Computed values

| crystal | space group | system | theory | volume per atom [A^3/atom] | measured |
|---|---|---|---|---|---|
| AgHF2 | P63/mmc | +1.6% biaxial strain in the (0001) plane | HISS | 14.6 | - |
| orthorhombic LaMg5Ga2 | Immm | - | GGA-PBEsol | 22.6 | - |
| monoclinic PbCd3S4 | Pm | under biaxial strain of +0.75% in the (001) plane | HSE06 | 27.7 | - |
| monoclinic C26H12F2N2O4 | P2_1/c | - | HSE06+D3 | 10.4 | volume = 10.64 Å³/atom (295 K, diffraction) |